Computed values

Q: What does GW (G0W0@PBE) give for Cl2 K1 Rb1 (P4/mmm) (+1% [100] uniaxial strain)?
A: The calculated smallest direct gap is 7.650 eV.

Q: What does r²SCAN give for Cs2 O3 Pb1 (Cmc21) (+2% [001] uniaxial strain)?
A: The calculated smallest direct gap is 1.732 eV.

Task: estimate the GW (G0W0@PBE) result for Mg2 O3 Zn1 (P-3m1) (+2% (0001) biaxial strain).
Answer: calculated smallest direct gap 5.399 eV

Q: What does vdW-DF give for Pt3 Se8 Zr1 (P2/m) (+0.8% (001) biaxial strain) (remark: doubtful: it relaxed to a cell whose proportions differ from the given one's by over 8%)?
A: The calculated smallest direct gap is 0.547 eV.

Q: What does HSE06@PBE give for Ga3PAs2 (Imm2) (+1.12% shear strain between [010] and [100])?
A: The calculated smallest direct gap is 1.699 eV.

In experiments on unstrained Sr2SnO4 (Cmce), the optical gap is 4.6 eV (roughly, at an unstated temperature, by optical absorption).
Task: estimate the HSE06@PBE result for K2NiF4-type distrontium stannate (I4/mmm) (+2% (001) biaxial strain).
Answer: calculated smallest direct gap 4.657 eV

Task: estimate the PBEsol result for lead(II) zirconate (Pnma) (uniaxial [010] strain of +3%, laterally clamped).
Answer: calculated smallest direct gap 2.665 eV

Task: estimate the PBE result for Ca1 O6 Pb1 Ti2 (Pmm2).
Answer: calculated smallest direct gap 2.930 eV

Task: estimate the HSE06 result for Pb4SnS5 (I4/mmm).
Answer: calculated smallest direct gap 0.373 eV

Experiment gives unstrained TiO2 (anatase, I41/amd) a smallest direct gap of 3.5 eV.
Q: What does r²SCAN give for anatase titanium(IV) oxide (+1.5% (001) biaxial strain)?
A: The calculated smallest direct gap is 2.775 eV.

Task: estimate the HSE06@PBE result for Al2 Ga1 In1 O6 (R3) (+1.5% (0001) biaxial strain).
Answer: calculated smallest direct gap 4.780 eV

Q: What does GW (G0W0@PBE) give for Hf3 O8 Ti1 (P-4m2) (12 GPa)?
A: The calculated smallest direct gap is 4.080 eV.

Measurements on SiC (F-43m) find a smallest direct gap of 5.8 eV (3C, X5v-X1c critical point transition, assigned with band calculation, reflectivity).
Task: estimate the PBEsol result for 3C-carborundum (F-43m).
Answer: calculated smallest direct gap 4.444 eV

Task: estimate the HSE06@PBE result for Ge4SSe2Te (Pm).
Answer: calculated smallest direct gap 1.051 eV

As measured, AlN (P63mc) has a band gap of 6.2 eV (2H, 300 K).
Q: What does LDA (VWN) give for wurtzite aluminium nitride (P63mc)?
A: The calculated smallest direct gap is 4.211 eV.

Task: estimate the HSE06@PBE result for Cd1 F4 Zn1 (Cmmm) (-2% [100] uniaxial strain).
Answer: calculated smallest direct gap 5.341 eV

Experimentally, unstrained LaAlO3 (R-3c) has a band gap of 5.6 eV (single crystal, optical measurement).
Q: What does HSE06+D3(BJ) give for rhombohedral perovskite lanthanum aluminium oxide (+1% [0001] uniaxial strain)?
A: The calculated smallest direct gap is 5.598 eV.

Q: What does RPBE give for Hf1 O6 Pb1 Sr2 (Fm-3m)?
A: The calculated smallest direct gap is 2.733 eV.

Q: What does PBE0@PBE give for Al1 As3 Ga5 P3 (P3m1) (4.5 GPa)?
A: The calculated smallest direct gap is 2.594 eV.

Task: estimate the GLLB-SC result for Ge1 N2 O1 Si1 (Cm) (-0.5% (001) biaxial strain).
Answer: calculated smallest direct gap 5.953 eV

Task: estimate the RPBE+D3 result for disodium carbonate (P63/mmc) ((0001) biaxial strain, ε_∥ = +4.5%, ε_⊥ = 0).
Answer: calculated smallest direct gap 3.220 eV

Experiment gives unstrained HfSe2 (1T, P-3m1) a smallest direct gap of 2.02 eV (reflectivity).
Task: estimate the HSE06 result for CdI2-type hafnium(IV) selenide (-0.5% (0001) biaxial strain).
Answer: calculated smallest direct gap 2.115 eV

Q: What does PBE0 give for Ge3 Si1 (P63mc) (shear strain of +1.5% between the [0001] and [1-100] directions)?
A: The calculated smallest direct gap is 1.500 eV.

In experiments on unstrained C (diamond, Fd-3m), the smallest direct gap is 7.3 eV.
Task: estimate the HSE06@PBE result for C (Fd-3m) (-3% uniaxial strain along [001]).
Answer: calculated smallest direct gap 6.347 eV

Task: estimate the r2SCAN+D3(BJ)-ATM result for S5 Se1 W3 (Cm) (+3% (001) biaxial strain).
Answer: calculated smallest direct gap 0.624 eV

Q: What does HSE06@PBE give for an isolated sheet of Ge1 Sb2 Se2 Te2 (in-plane ε_xx = ε_yy = +1.5%) (remark: doubtful: the step to a band edge, which was taken from another method's bands, may not hold here)?
A: The calculated smallest direct gap is 1.067 eV.

Task: estimate the PBEsol result for Pb3 S2 Se1 (P-3m1).
Answer: calculated smallest direct gap 0.177 eV

Experimentally, unstrained LaLuO3 (perovskite, Pnma) has an optical gap of 5.6 eV.
Task: estimate the PBE0@PBE result for lanthanum lutetium oxide (Pnma) (+3% [001] uniaxial strain).
Answer: calculated smallest direct gap 8.071 eV

Q: What does GW (G0W0@PBE) give for GaAl2P3 (P3m1)?
A: The calculated smallest direct gap is 3.045 eV.

Q: What does GLLB-SC give for Ga2 O4 Sn1 (Ama2)?
A: The calculated smallest direct gap is 4.830 eV.

Experimentally, BaSnO3 (Pm-3m) has a smallest direct gap of 3.57 eV (cubic perovskite, single crystal, 300 K, STEM-EELS).
Task: estimate the GW (G0W0@PBE) result for cubic BaSnO3 (Pm-3m).
Answer: calculated smallest direct gap 2.631 eV

Task: estimate the GFN1-xTB (tight binding) result for B2NP (P3m1) (+1% biaxial strain in the (11-20) plane).
Answer: calculated smallest direct gap 0.966 eV